CaZn2GaAl (space group Imm2)
functional: MS2
calculated band gap Eg: 0.00 eV

La5ScIn2N2 (space group I4/mmm)
functional: GGA-PBEsol
K0: 76 GPa

TiTa2Al4 (space group I4/mmm)
functional: GGA-PBEsol
calculated band gap Eg: 0.00 eV

TaCo2As2 (space group P-3m1)
functional: HSE
stiffness matrix element C33: 305.5 GPa
stiffness matrix element C44: 85.79 GPa
VRH Poisson's ratio: 0.325
polycrystalline longitudinal elastic wave velocity vl: 5.444 km s⁻¹
vt (polycrystal): 2.773 km s⁻¹
ΘD (elastic): 380.4 K

Y5Pb2O12 (space group C2/m), on the lattice of Y5Ge2O12
functional: GGA-PBEsol
D(E) averaged from about 0.4 eV below to about 0.4 eV above EF: 0.725 states/eV per atom

Mg2LaSi2 (space group P4/mmm)
functional: GGA-PBEsol
calculated band gap Eg: 0.00 eV

Ga2SeTe2 (space group R-3m), keeping the Sb2SeTe2 lattice
functional: r²SCAN+rVV10
lowest zone-center optical phonon frequency (negative if imaginary): -147.3 1/cm

Al5P2As3 (space group I-4m2)
functional: GGA-PBEsol
K0: 78 GPa

Zr6AlN (space group R-3)
functional: LDA
average volume per atom: 18.9 A^3/atom

RbKBaSnI6 (space group R3)
functional: GGA-PBEsol
K0: 14 GPa

Cd5ZnSe3STe2 (space group Cm)
functional: rev-vdW-DF2
remark: doubtful: the gap is so narrow that the bands may be inverted
CBM effective mass: 0.05 m_e

Cd4Zn3S5Te2 (space group R3m), -0.5% biaxial strain parallel to (0001)
functional: HSE
calculated lowest direct band-gap energy E_dir: 0.467 eV
elastic strain energy: 0.378 meV atom⁻¹
direction-averaged in-plane stress σip (positive for tension): -0.489 GPa

YTiB4 (space group Immm)
functional: SevenNet-0 (machine-learned potential)
K0: 185 GPa

NbRu2Ga (space group Fm-3m), keeping the VRu2Ga lattice
functional: LDA
lowest zone-center optical phonon frequency (negative if imaginary): 235.4 1/cm

zinc-blende cadmium monosulfide, uniaxial strain ∥ [001]: +1%
functional: PET-OMAD-S (machine-learned potential)
isotropic average of the lattice thermal conductivity tensor at 300 K: 16.92 W/mK
κph(300 K) perpendicular to the c axis: 16.65 W/mK
phonon thermal conductivity along the c-axis at 300 K: 17.45 W/mK
average κL at 300 K (isotopically pure): 17.85 W/mK
experiment: unstrained CdS (greenockite, P63mc): thermal conductivity = 14 W/(m K) (in the basal plane), thermal conductivity = 16 W/(m K) (along c); unstrained CdS (wurtzite, P63mc): thermal conductivity = 0.16 W/(cm K) (298 K)

hexagonal diamond Si (space group P63/mmc), +4.5% shear strain between [1-100] and [0001]
functional: LDA
remark: without LO-TO splitting
highest optical phonon frequency at Γ: 508 1/cm
experiment: unstrained Si (4-layer polytype, P63/mmc): highest zone-centre phonon = 516 cm⁻¹ (powder, Raman at room temperature)

Cu2Al2SeSTe2 (space group C2)
functional: HSE
calculated band gap Eg: 1.87 eV

NS2O (space group P-1), at 4 GPa
functional: HSE06+D3(BJ)
remark: without LO-TO splitting
highest optical phonon frequency at Γ: 1248 1/cm

V2Rh3 (space group Immm)
functional: r²SCAN
longest V bond length in the first coordination shell: 2.943 Å

trinickel disulphide (Ni3S2) (space group R32)
functional: GGA-PBEsol
calculated band gap Eg: 0.00 eV
experiment: band gap = 0 eV (a metal, no gap)

Nb3Ni (space group Pm-3n)
functional: GGA-PBEsol
D(E) averaged from about 0.2 eV below to about 0.2 eV above EF: 1.141 states/eV per atom
G_Hill: 84.69 GPa
modulus of elasticity (Hill average): 222.3 GPa
stiffness matrix element C11: 373.5 GPa
stiffness matrix element C12: 109.5 GPa
stiffness matrix element C44: 62.46 GPa

gold(III) phosphate (AuPO4) (space group I-4)
functional: r²SCAN
average volume per atom: 12.5 A^3/atom

GaAl4N5 (space group Imm2)
functional: PET-OMAD-S (machine-learned potential)
lowest zone-center optical phonon frequency (negative if imaginary): 152.8 1/cm
isotropic average of the lattice thermal conductivity tensor at 300 K: 99.98 W/mK
average κL at 300 K (isotopically pure): 103.3 W/mK

Pb4SnTe5 (space group R-3m)
functional: DD-RSH-CAM
calculated band gap Eg: 0.74 eV
experiment: Pb0.8Sn0.2Te (alloy, Fm-3m): band gap = 0.21 eV (300 K, p-type, near-surface region, from extrapolation of capacitance curve, electrolyte capacitance-voltage)

NbCu (space group P4/mmm), keeping the NbPt lattice
functional: AM05
D(E) averaged from about 0.2 eV below to about 0.2 eV above EF: 0.966 states/eV per atom
average vF: 4.850 10⁵ m/s
direction-averaged ωp: 7.113 eV
basal-plane Drude plasma energy ħω_p: 7.865 eV
free-carrier plasma energy in the c direction: 5.296 eV
orientationally averaged ρλ figure of merit: 5.951 10⁻¹⁶ Ω m²

MgLaLuSiO6 (space group R3)
functional: r²SCAN
maximum zone-centre phonon frequency ω_max of the modelled cell: 763.6 1/cm
ΔH_mix relative to MgLa2SiO6 (R-3) and MgLu2SiO6 (R-3): 25.91 meV atom⁻¹

Ti2Al3 (space group C2/m)
functional: PBEsol+DMFT
max. long-lived d moment (PM state): 0.245 μ_B
instantaneous d-shell moment (maximum over sites): 1.672 μ_B
effective mass enhancement: 1.239

Fe2CoGe (space group C2/m)
functional: HSE
D(E) averaged from about 0.4 eV below to about 0.4 eV above EF: 0.286 states/eV per atom
spin polarisation in the vicinity of the Fermi level: -11.20 %
maximum spin magnetic moment on a single atom: 3.191 μ_B

Co3RuPd4Si4 (space group I-42m)
functional: PET-OMat-S (machine-learned potential)
G_Hill: 49.63 GPa
modulus of elasticity (Hill average): 136.1 GPa
maximum zone-centre phonon frequency ω_max of the modelled cell: 416.5 1/cm
VRH Poisson's ratio: 0.371
polycrystalline longitudinal elastic wave velocity vl: 5.361 km s⁻¹
vt (polycrystal): 2.424 km s⁻¹

cubic barium zirconium oxide
functional: HISS+SOC
calculated lowest direct band-gap energy E_dir: 5.731 eV
experiment: smallest direct gap = 4.86 eV (cubic perovskite, UV-visible transmittance)

Rb2Ag2SeTe (space group P-6m2)
functional: GGA-PBEsol
G_Hill: 15.58 GPa
modulus of elasticity (Hill average): 39.63 GPa
stiffness matrix element C11: 74.38 GPa
stiffness matrix element C12: 37.98 GPa
stiffness matrix element C13: 11.82 GPa
stiffness matrix element C33: 29.48 GPa

Au3Ga3S3Te2Se (space group P31m)
functional: mTASK
D(E) averaged from about 0.4 eV below to about 0.4 eV above EF: 0.298 states/eV per atom